DFT results

compound; symmetry; case; theory; remark; result; measured
MgTa2S4; Imm2; at 4 GPa; r²SCAN; -; bulk modulus B 117 GPa; -
monoclinic Pr₂CrGa₂; C2/m; -; GGA-PBE; -; average volume per atom 24.2 Å^3/atom; -
orthorhombic Ni₃AgCuGa₃; Pmm2; biaxial ε∥ = -0.75%, (100) plane; PET-MAD-S 1.6 (machine-learned potential); -; average volume per atom 12.9 Å^3/atom; -
NaCaIrH6; I-4m2; -; optB88-vdW; -; average volume per atom 10.3 Å^3/atom; -
Ca2TeF2; P-3m1; -; r2SCAN+SOC; doubtful; hole conductivity effective mass (directional harmonic mean) 0.585 m₀; -
trigonal Pb₂H₃Cl; P3̄m1; -; r²SCAN; doubtful: the gap is so narrow that the bands may be inverted; electron band mass 0.20 m₀; -
vacancy-ordered double perovskite Rb₂SeBr₆; -; pressure: 8 GPa; r2SCAN0; -; calculated minimum direct band gap 3.267 eV; -
trigonal Bi₃RuFe₂O₉; P3̄m1; -; r²SCAN; -; "lattice parameter a 5.579 Å; c-axis length 6.935 Å; crystallographic density Dx 8.738 g cm⁻³; average distance from each atom to its closest neighbor 2.056 Å"; -
triclinic C₄H₁₂Br₆O₄Ta₂; P1̄; pressure: 1.5 GPa; HSE06+D3(BJ); -; electron band mass 5.17 m₀; -
Ti4AlN3; P63/mmc; -; r²SCAN; -; average volume per atom 11.3 Å^3/atom; volume 11.33 Å³/atom (diffraction)
triclinic Mg₄Sn₃GeAs₈; P1; -; r²SCAN; -; average volume per atom 26.9 Å^3/atom; -
orthorhombic Ba₃Pd₂Zn₂; Immm; -; GGA-PBEsol; -; average volume per atom 28.4 Å^3/atom; -
monoclinic ScPS₂; C2/c; -; r²SCAN; -; "crystallographic density Dx 2.919 g cm⁻³; average distance from each atom to its closest neighbor 2.272 Å; lattice parameter a 13.48 Å; unit cell dimension b 3.900 Å; c-axis length 6.164 Å; conventional unit cell angle β 100.5 °"; -
tetragonal CrIr₄Rh₂Pd; P4̄m2; -; GGA-PBEsol; -; average volume per atom 13.6 Å^3/atom; -
monoclinic SnGeBi₄Te₈; Cm; +3% uniaxial strain parallel to [010]; r2SCAN+D3(BJ); -; "d_max from Bi to its first coordination shell 3.297 Å; average transverse strain -1.058 %"; -
tetragonal Y₂W; I4/mmm; pressure: 8 GPa; r²SCAN; -; "lattice parameter a 3.370 Å; c-axis length 12.35 Å; crystallographic density Dx 8.563 g cm⁻³; average distance from each atom to its closest neighbor 2.942 Å; minimum distance from Y to its nearest neighbors 2.942 Å; d_max from Y to its first coordination shell 2.942 Å"; -